{"formula": "Ni", "experimental value": "ordered moment 0.62 μB (for Ni, neutron scattering)", "xc": "r2SCAN meta-GGA", "N(E) within ~0.4 eV of E_F [states/eV per atom]": 1.202, "spin polarization around the Fermi energy [%]": -77.39, "largest local magnetic moment (spin contribution) [Bohr magnetons]": 0.749}
{"formula": "HfNb2", "sg": "P-3m1", "case": "Mn dopant on a Hf site, dopant: Mn, 16.7%", "xc": "DFT (PBEsol)", "N(E) within ~0.4 eV of E_F [states/eV per atom]": 1.295}
{"formula": "hcp Re", "sg": "P6_3/mmc", "case": "substitutional Mo, site fraction 1/36", "xc": "r2SCAN meta-GGA", "N(E) within ~0.4 eV of E_F [states/eV per atom]": 0.810}
{"formula": "AlCTiW", "sg": "R3m", "case": "neutral Ti vacancy defect, supercell of 28 atoms", "xc": "DFT (PBE)", "N(E) within ~0.4 eV of E_F [states/eV per atom]": 0.466}
{"formula": "C15 ZrV2", "sg": "Fd-3m", "xc": "DFT (PBEsol)", "remark": "doubtful", "N(E) within ~0.4 eV of E_F [states/eV per atom]": 1.704}
{"formula": "SrAuSi3", "sg": "I4mm", "case": "neutral Sr vacancy, 25-atom cell", "xc": "r2SCAN meta-GGA", "N(E) within ~0.4 eV of E_F [states/eV per atom]": 0.309}
{"formula": "In3Al2GaAs3Sb3", "sg": "Cm", "xc": "PBE+D3", "N(E) within ~0.4 eV of E_F [states/eV per atom]": 0.098}
{"formula": "rock-salt CV", "sg": "Fm-3m", "xc": "optB88-vdW", "N(E) within ~0.4 eV of E_F [states/eV per atom]": 0.586}
{"formula": "Ba4O12SbScTa2", "sg": "P4/mmm", "xc": "revPBE", "N(E) within ~0.4 eV of E_F [states/eV per atom]": 0.123}
{"formula": "P4Te3", "sg": "R-3m", "xc": "PBE+D3(BJ)", "N(E) within ~0.4 eV of E_F [states/eV per atom]": 0.277}
{"formula": "Al4Sr", "sg": "I4/mmm", "case": "neutral Al vacancy defect (5-fold site), supercell of 25 atoms", "xc": "DFT (PBEsol)", "N(E) within ~0.4 eV of E_F [states/eV per atom]": 0.321}
{"formula": "Ge3SiSn4", "sg": "Pm", "case": "neutral Sn vacancy defect (site 1 of 4), supercell of 32 atoms", "xc": "DFT (PBE)", "N(E) within ~0.4 eV of E_F [states/eV per atom]": 0.284}
{"formula": "CGe3Si2", "sg": "Cm", "xc": "GFN1-xTB (tight binding)", "N(E) within ~0.4 eV of E_F [states/eV per atom]": 0.118}
{"formula": "Hf5ZrN6", "sg": "P-3m1", "xc": "r2SCAN meta-GGA", "N(E) within ~0.4 eV of E_F [states/eV per atom]": 0.299}
{"formula": "CN2Ta3", "sg": "Ama2", "xc": "DFT (PBE)", "N(E) within ~0.4 eV of E_F [states/eV per atom]": 0.223}
{"formula": "CoNi3O4", "sg": "Cmmm", "case": "Ga dopant on a Co site, site fraction 1/4", "xc": "r2SCAN meta-GGA", "N(E) within ~0.4 eV of E_F [states/eV per atom]": 0.265, "spin polarization around the Fermi energy [%]": -99.78, "cell spin magnetic moment [Bohr magnetons]": 32, "largest local magnetic moment (spin contribution) [Bohr magnetons]": 2.442}
{"formula": "BiSeTh", "sg": "P4/nmm", "case": "Lu dopant on a Th site, site fraction 1/8", "xc": "r2SCAN meta-GGA", "remark": "doubtful", "N(E) within ~0.4 eV of E_F [states/eV per atom]": 0.484}
{"formula": "IrNi5Pt2Si4", "sg": "P3m1", "xc": "AM05", "N(E) within ~0.4 eV of E_F [states/eV per atom]": 0.467}
{"formula": "CdI2-type FeI2", "experimental value": "ordered moment 3.7 μB (CdI2 type, for Fe)", "xc": "DFT (PBE)", "N(E) within ~0.4 eV of E_F [states/eV per atom]": 0.932, "spin polarization around the Fermi energy [%]": -88.81, "largest local magnetic moment (spin contribution) [Bohr magnetons]": 3.295}
{"formula": "Tl4Al4P4Sb3As", "sg": "P3m1", "xc": "r2SCAN meta-GGA", "N(E) within ~0.4 eV of E_F [states/eV per atom]": 0.126}
{"formula": "Ba", "sg": "Im-3m", "xc": "DFT-LDA", "N(E) within ~0.4 eV of E_F [states/eV per atom]": 1.341}
{"formula": "TaW2MoSe8", "sg": "Pmm2", "case": "neutral W interstitial, 24-atom cell", "xc": "r2SCAN+rVV10", "remark": "doubtful: the cells may differ in a second way, such as a distortion that only some of them made, so their differences needn't come from the stated change", "N(E) within ~0.4 eV of E_F [states/eV per atom]": 0.211}
{"formula": "Cu6GaTi", "sg": "P4/mmm", "case": "Hg dopant on a Ga site, site fraction 1/4", "xc": "DFT (PBE)", "N(E) within ~0.4 eV of E_F [states/eV per atom]": 0.629}
{"formula": "CuGa2N4Si", "sg": "P-6m2", "case": "neutral Si vacancy defect, supercell of 32 atoms", "xc": "PBE+D3", "remark": "doubtful", "N(E) within ~0.4 eV of E_F [states/eV per atom]": 0.386}